First-principles data

## sodium metaniobate in R3m
HSE06@PBE results
calculated minimum vertical band gap: 5.316 eV
expt.: NaNbO3 (Pbcm): smallest direct gap = 4.45 eV (295 K, spectroscopic ellipsometry)

## GaAlNSb in Cm
DFT-PBE results
density of states within about 0.2 eV of the Fermi energy: 0.192 states/eV per atom

## Sr2HfTiO6 in I4/m, +3.6% biaxial strain in the (001) plane, other dimensions held
DFT-PBEsol results
avg. NN distance rNN: 2.143 angstrom
minimum first-shell coordination distance d_min of Ti: 1.954 angstrom
longest Ti bond length in the first coordination shell: 2.024 angstrom

## Hf8C5 in R-3m, biaxial ε∥ = +1%, (0001) plane
DFT-PBEsol results
density of states within about 0.4 eV of the Fermi energy: 0.406 states/eV per atom
elastic strain energy: 3.469 meV/atom
average in-plane stress (σxx + σyy)/2 (tensile > 0): 3.993 GPa

## cobalt distannide in I4/mcm
revPBE results
density of states within about 0.2 eV of the Fermi energy: 0.480 states/eV per atom

## NaBa4Bi3O in I4/mcm
DFT-PBEsol results
calculated minimum vertical band gap: 0.674 eV

## VReS4 in P-3m1, under 0.5 GPa pressure
rev-vdW-DF2 results
density of states within about 0.4 eV of the Fermi energy: 0.728 states/eV per atom
spin polarization P close to the Fermi level: -4.51 %
largest local magnetic moment (spin contribution): 0.496 μ_B

## ε-indium(II) selenide, biaxial ε∥ = +2%, (0001) plane
r2SCAN+D3(BJ) results
calculated minimum vertical band gap: 0.344 eV
expt.: unstrained InSe (P-6m2): band gap = 1.31 eV (4 K, near-band-edge photoluminescence peak)